Simulation summary

compound; symmetry; case; theory; remark; result; expt.
Ti8Mo4CN3; P-3m1; -; PBEsol; without LO-TO splitting; highest phonon wavenumber at q = 0 (without LO–TO splitting) 654 cm⁻¹; -
AlB2-type niobium diboride; -; -; PET-OMAD-S (machine-learned potential); -; E_f -0.8 eV per atom; formation enthalpy -181 kJ/mol (298 K, direct synthesis calorimetry)
CaCo2Si3; P6/mmm; -; PBE; -; V/N 14 Å^3/atom; -
zinc-blende CdTe; F-43m; +1% uniaxial strain along [001]; r2SCAN; -; V/N 35 Å^3/atom; unstrained CdTe (F-43m): volume 34.01 Å³/atom (diffraction)
rutile SnO2; P42/mnm; -; HSE06; -; theoretical VBM–CBM gap 2.3 eV; band gap 3.59 eV
CuTe; P63/mmc; -; LDA; -; V/N 23 Å^3/atom; CuTe (Pmmn): volume 22.45 Å³/atom (diffraction)
GaAlP2; P3m1; -; revPBE; -; V/N 21 Å^3/atom; -
GeSi9; I-4; -1.6% biaxial strain in the (001) plane; PBEsol; -; lattice strain perpendicular to the (001) planes 1.250 %; -